cubic Mg3O4Zn (space group Pm-3m), under uniaxial strain of +1.2% in the [111] direction by PBEsol → lowest ω_opt(Γ) (< 0 if imaginary) 179.7 cm-1, mean high-frequency relative permittivity 3.730, directionally averaged long-wavelength refractive index 1.931, extraordinary minus ordinary refractive index 0.008
orthorhombic O5SnW (space group Pmn2_1), under uniaxial strain of +0.8% in the [001] direction by PBE → V/N 14.6 Å³ per atom
LiInBr2I2 (space group P2/m) by PBE+D3(BJ) (remark: doubtful) → harmonic mean of the directional hole effective masses 0.854 m_e
In2GaAsSb2 (space group Imm2), +1.5% uniaxial strain along [010] by PET-OMAD-S+D3(BJ) (machine-learned potential) → V/N 29.4 Å³ per atom
rhombohedral CoFe (space group R-3m) by r²SCAN (remark: doubtful: it includes the strain energy of another functional's geometry) → formation energy from the elements 0.03 eV atom⁻¹
Sn4TiS2Se8 (space group P-3m1), at 6 GPa by PBE+D3(BJ) → mean density of states in a window of roughly ±0.4 eV centred on EF 0.177 states/eV per atom
tetragonal NbO4Ti (space group I4_1md) by PET-OMat-S (machine-learned potential) (remark: without LO-TO splitting) → top zone-centre optical mode 630 cm-1
BiGeSbTe4, sheet, +4.8% equibiaxial in-plane strain by r²SCAN+rVV10 (remark: doubtful) → VBM depth below vacuum 5.70 eV
orthorhombic NiPtSi2 (space group Pmc2_1) by PBEsol → mean density of states in a window of roughly ±0.2 eV centred on EF 0.231 states/eV per atom
trigonal CdHgS2 (space group P3m1), under biaxial strain of +2.4% in the (10-10) plane by LDA (remark: without LO-TO splitting) → top zone-centre optical mode 294 cm-1
monoclinic AlN2Sc (space group C2/m) by PET-MAD-S 1.6 (machine-learned potential) → V/N 9.9 Å³ per atom
InGa3Se4 (space group Cm), +1.6% biaxial strain in the (100) plane, other dimensions held by r²SCAN+D3(BJ) → effective mass of electrons 0.13 m_e
RuCrCN (space group P63mc) by r²SCAN+rVV10 → V/N 9.1 Å³ per atom
orthorhombic Fe7Pd (space group Cmmm) by PBE → V/N 12.2 Å³ per atom
trigonal SSeW (space group P-3m1), +1.5% shear deformation between [1-100] and [11-20] by LDA → strain energy 1.221 meV/atom, stress in shear 1.420 GPa
HfZr2SiO8 (space group Pmmm), at 7.5 GPa by mBJ → calculated band gap 2.96 eV
hexagonal AsNi2P (space group P-6m2), ε_biax = +3% in the (0001) plane, all other strains zero by PET-OMAD-S (machine-learned potential) → lowest ω_opt(Γ) (< 0 if imaginary) 98.69 cm-1
tetragonal MgO2Zn (space group P4mm), under uniaxial strain of -0.75% in the [001] direction by HSE06@PBE → calculated lowest direct bandgap 4.651 eV; vs experiment: MgO2Zn (alloy, P63mc): band gap = 4.5 eV (film)
tetragonal F2V (space group P4_2/mnm), ε_biax = +1% in the (001) plane, all other strains zero by MACE-MPA-0 (machine-learned potential) → lowest ω_opt(Γ) (< 0 if imaginary) 78.85 cm-1
InN (space group F-43m), -3% biaxial strain in the (001) plane by PBEsol → crystal density 7.090 g/cm3, average distance from each atom to its closest neighbor 2.142 Å, d_min(In–first shell) 2.142 Å, distance from indium to the furthest atom in its first coordination sphere 2.142 Å, lattice strain Δd/d0 of the (001) planes 3.875 %; vs experiment: unstrained InN (cubic, F-43m): density = 6.97 g/cm³ (X-ray)
tetragonal Al2LaO6Y (space group P4/mmm) by PBEsol → harmonic mean of the directional hole effective masses 0.804 m_e
triclinic BiF12Li2P (space group P-1) by r²SCAN → V/N 12.1 Å³ per atom
InAlPAs (space group P3m1) by PET-OMAD-S (machine-learned potential) (remark: without LO-TO splitting) → top zone-centre optical mode 378 cm-1
2H-GaP by PET-OMAD-S (machine-learned potential) → formation energy from the elements -0.40 eV atom⁻¹; vs experiment: GaP (cubic, F-43m): formation enthalpy = -102.5 kJ/mol (298 K)
MoSe3TeW, sheet, uniaxially strained by -0.75% along a shortest lattice vector by PBE → calculated lowest direct bandgap 1.279 eV
rhombohedral As5Ga7P2 (space group R3m) by GFN1-xTB (tight binding) → compression modulus 60 GPa
NbPtSe2Te2 (space group Pm) by rev-vdW-DF2 → formation energy from the elements -0.39 eV atom⁻¹
tetragonal BaGa2O6Zr (space group P4/mmm) by r²SCAN → calculated lowest direct bandgap 2.590 eV
HfZrN (space group Cmmm), +2% uniaxial strain along [010] by PBEsol → calculated band gap 0.00 eV
Y2AlN3 (space group C2/m), on the lattice of Sc2AlN3 by PBE → shear modulus (VRH average) 173.4 GPa, Young's modulus E in the Hill approximation 447.7 GPa, Poisson's ratio (Hill) 0.291, longitudinal wave velocity of the polycrystalline aggregate 9.566 km/s, speed of sound (shear waves, polycrystal) 5.191 km/s, θD from elastic constants 784.6 K
orthorhombic Br5CsPbSn (space group Fmmm) by LDA → harmonic mean of the directional hole effective masses 1.216 m_e, shear modulus (VRH average) 12.56 GPa, Young's modulus E in the Hill approximation 31.60 GPa, Poisson's ratio (Hill) 0.258, longitudinal wave velocity of the polycrystalline aggregate 2.587 km/s
orthorhombic CoGe2Ti (space group Pmn2_1) by PBE → mean density of states in a window of roughly ±0.2 eV centred on EF 0.649 states/eV per atom